CeRh2Si (Cmcm): calculated and measured properties

Volume. Calculations give 18.35 Å³/atom with DFT-PBE and 18.24 Å³/atom with DFT-r2SCAN. Experiment gives 18.22 Å³/atom (diffraction).